r2SCANh predicts that layered perovskite Sr2Nb2O7 (space group Cmc21) has a mean atomic volume of 13.8 Å³ per atom. Measurements on it find a volume of 13.58 Å³/atom (diffraction).
r2SCAN+U predicts that Bi2MgMnO6 (space group P21/c) has a mean atomic volume of 11.7 Å³ per atom.
r2SCAN+U predicts that LiNiMnO4 (space group Imma) has a mean atomic volume of 9.6 Å³ per atom.
r2SCAN+rVV10 gives CoPt3Bi8 (space group P2/m) a mean atomic volume of 25.4 Å³ per atom.
rev-vdW-DF2 gives 3R-MoSe2 (space group R3m) a mean atomic volume of 20.5 Å³ per atom.
r2SCAN meta-GGA gives Ba5Sb2O2 (space group Ima2) a mean atomic volume of 35.2 Å³ per atom.
HSE06+D3 gives Cu2HgSiTe4 (space group I-42m) a mean atomic volume of 26.7 Å³ per atom.
r2SCAN meta-GGA gives antiperovskite Mn3PtN (space group Pm-3m) a mean atomic volume of 12.7 Å³ per atom. As measured, it has a volume of 12.53 Å³/atom (diffraction).
r2SCAN+rVV10 gives Sc3Si5 (space group P-62m) a mean atomic volume of 16.6 Å³ per atom.
r2SCAN meta-GGA predicts that Er2NiGe (space group P21/m) has a mean atomic volume of 20.8 Å³ per atom.
r2SCAN meta-GGA predicts that alpha-Bi2O3 (space group P21/c) has a mean atomic volume of 16.7 Å³ per atom. In the lab, it shows a volume of 16.51 Å³/atom (diffraction).
r2SCAN+rVV10 predicts that ZnBiAs (space group P1) has a mean atomic volume of 24.7 Å³ per atom.
r2SCANh predicts that PbTi3O7 (space group P21/m) has a mean atomic volume of 12.1 Å³ per atom.
r2SCAN meta-GGA gives Hf4CuSi4 (space group C2/m) a mean atomic volume of 16.3 Å³ per atom. Measurements on Hf4CuSi4 (C2/m) find a volume of 16.43 Å³/atom (296 K, diffraction).
r2SCAN+rVV10 gives LaZnPO (space group P4/nmm) a mean atomic volume of 17.9 Å³ per atom.
r2SCAN meta-GGA predicts that Hf5Bi4 (space group I4/m) has a mean atomic volume of 26.3 Å³ per atom.